With B3LYP, we obtain for wolframite nickel(II) tungstate a formation energy of -2.08 eV per atom. In experiments on NiWO4 (P2/c), the formation enthalpy is -270.9 kcal/mol, or -1.958 eV/atom (298 K). With DFT-LDA, we obtain for tetragonal CsAuCl3 perovskite in No. 139 a volume of 26.8 Å³ per atom. As measured, CsAuCl3 (I4/mmm) has a volume of 30.49 Å³/atom (diffraction).